{"formula": "RbFeBr4", "sg": "No. 88", "xc": "r²SCAN+rVV10", "largest atomic magnetic moment [Bohr magnetons]": 3.79, "Js [T]": 0.00, "E(lowest non-FM order) − E(FM) [meV per magnetic atom]": -5}
{"formula": "SiO2", "sg": "No. 122", "xc": "r2SCAN", "volume per atom [Å³/atom]": 14.1, "lab value": "SiO2 (P3221): volume = 12.58 Å³/atom (298 K, diffraction)"}